DFT results

- La2NiPtO6 in P2_1/c: PBEsol+DMFT highest long-lived on-site d-electron moment in the paramagnetic (PM) phase 1.816 Bohr magnetons, highest instantaneous on-site magnetic moment of the d electrons 1.874 Bohr magnetons
- BaTaRhO6 in P312: r²SCAN+rVV10 largest single-site spin moment (m_max) 1.002 Bohr magnetons
- YSc2In3Te6 in C2/m: mBEEF heat of formation -0.98 eV/atom
- La2SbO2 in I4/mmm, (101) face, 7.7 Å thick film: PET-MAD-S 1.6 (machine-learned potential) (remark: doubtful: the cells may differ in a second way, such as a distortion that only some of them made, so their differences needn't come from the stated change) surface energy σ 0.74 J/m²
- Ti4V3C3N4 in R3m: r2SCAN heat of formation -1.26 eV/atom
- zinc-blende CdSe in F-43m: HSE06@PBE calculated VBM–CBM gap 1.40 eV; vs experiment: band gap 1.7 eV (zincblende, 300 K)
- ScPd5Ge2 in Immm: PBEsol+DMFT highest long-lived on-site d-electron moment in the paramagnetic (PM) phase 0.023 Bohr magnetons, highest instantaneous on-site magnetic moment of the d electrons 0.727 Bohr magnetons, quasi-particle mass in units of the bare band mass 1.023
- RhCo3 in R-3m, cobalt-site nickel (Ni(Co)) (site 4 of 4), 16.7% Ni doping: LDA mean density of states in a window of roughly ±0.4 eV centred on EF 1.462 states/eV per atom, electron spin polarization in an energy window around EF -25.00 %, total spin moment per cell 8.589 Bohr magnetons, largest single-site spin moment (m_max) 1.654 Bohr magnetons
- K2VBr6 in Fm-3m, neutral K vacancy, 36-atom cell: LDA mean density of states in a window of roughly ±0.4 eV centred on EF 0.488 states/eV per atom, electron spin polarization in an energy window around EF 81.35 %, total spin moment per cell 2.999 Bohr magnetons, largest single-site spin moment (m_max) 0.811 Bohr magnetons
- ordered Mg0.5Zn0.5SiP2 in I-4: PBEsol a-axis lattice constant 5.510 Å, length of lattice vector c 10.41 Å, density 2.835 g/cc, average nearest-neighbour interatomic distance 2.298 Å, mean Si–neighbor distance (4 nearest neighbors) 2.255 Å
- Li2MnBr2Cl2 in Pmm2: PBEsol magnetic moment per atom 0.71 Bohr magnetons per atom
- Sr2Ni2Sn2N in C2/m, (010) face, 8.3 Å thick film: HSE06 work function φ 3.79 eV
- Hf2IrAl3 in P6_3/mmc, (10-10) face, 4.5 Å thick film: r2SCAN mean density of states in a window of roughly ±0.2 eV centred on EF 1.024 states/eV per atom
- 1T-tantalum disulfide, two-dimensional crystal, 1L: r²SCAN+D3(BJ) average nearest-neighbour interatomic distance 2.468 Å, thickness excluding van der Waals radii 3.029 Å, a-axis lattice constant 3.375 Å
- Hf2Zr3Sb3 in P6_3/mcm, hafnium-site titanium (Ti(Hf)), on 1 of 8 sublattice sites: PBEsol ΔE_sub -0.19 eV
- Fe2IrCo2NiGa2 in P-4m2, neutral Ir vacancy, 32-atom cell: r2SCAN mean density of states in a window of roughly ±0.4 eV centred on EF 0.487 states/eV per atom, electron spin polarization in an energy window around EF -32.52 %, total spin moment per cell 37.23 Bohr magnetons, largest single-site spin moment (m_max) 3.031 Bohr magnetons
- ordered W0.5Mo0.5GeSi in Amm2, (010) face, 6.9 Å thick film: r2SCAN work function φ 4.34 eV
- ordered SnS0.5Se1.5 in Cm: HSE06+D3 a-axis lattice constant 26.06 Å, lattice constant b 3.773 Å, length of lattice vector c 6.526 Å, density 5.412 g/cc, average nearest-neighbour interatomic distance 2.636 Å, conventional-cell β 104.4 °
- LaZrTe3 in C2/m, (110) face, 7.8 Å thick film: HSE06 ionization potential (IP) 4.74 eV
- Ta3Pd in Cmmm, (100) surface, 10.3 Å film: r²SCAN+SOC work function φ 4.02 eV
- L12 FePd3 in Pm-3m: vdW-DF-cx mean density of states in a window of roughly ±0.4 eV centred on EF 1.011 states/eV per atom, electron spin polarization in an energy window around EF -51.84 %, largest single-site spin moment (m_max) 3.331 Bohr magnetons; vs experiment: ordered moment 2.73 μB (ordered AuCu3 type, for Fe)
- AlGaPAs in I-4m2: r2SCAN mean density of states in a window of roughly ±0.4 eV centred on EF 0.407 states/eV per atom
- RuNbO4 in I41md, (110) surface, 9.6 Å film: SOGGA (remark: doubtful) work function φ 5.97 eV
- K4CdBr6 in R-3c, neutral vacancy on the cadmium sublattice (V(Cd)), pure-element reservoirs, 44-atom supercell: LDA (remark: doubtful: it includes the strain energy of another functional's geometry) E_f 4.87 eV
- Co2Al3 in I4/mmm, Cu substituting for Co, 1 in 10: r2SCAN mean density of states in a window of roughly ±0.4 eV centred on EF 0.238 states/eV per atom, electron spin polarization in an energy window around EF 13.95 %, total spin moment per cell 6.969 Bohr magnetons, largest single-site spin moment (m_max) 1.004 Bohr magnetons
- rock-salt GaTe in Fm-3m, N substituting for Te, 1 in 16: LDA (remark: doubtful: it includes the strain energy of another functional's geometry) ΔE_sub 1.43 eV
- ordered Ba0.5Ca0.5As0.5P0.5 in P3m1: MACE-MPA-0 (machine-learned potential) K0 40 GPa
- Hf4Zr11MoC8N8 in Fmm2: PBEsol mean density of states in a window of roughly ±0.4 eV centred on EF 0.269 states/eV per atom
- LaZrNO2 in Pnma, C substituting for N, 1 in 8: r2SCAN calculated E_LUMO − E_HOMO 0.000 eV
- Zr2MoAu in P4/mmm: PBEsol elastic Debye temperature θD 246.9 K
- Pt4NiAg in P4/mmm, (110) face, 5.8 Å thick film: HSE06 mean density of states in a window of roughly ±0.2 eV centred on EF 0.520 states/eV per atom, electron spin polarization in an energy window around EF -13.31 %, largest single-site spin moment (m_max) 1.441 Bohr magnetons
- CoN2O2I in Pnma, neutral vacancy on the nitrogen sublattice (V(N)) (site 2 of 2), 48-atom simulation cell: r²SCAN+rVV10 total spin moment per cell 1 Bohr magnetons, largest single-site spin moment (m_max) 1.126 Bohr magnetons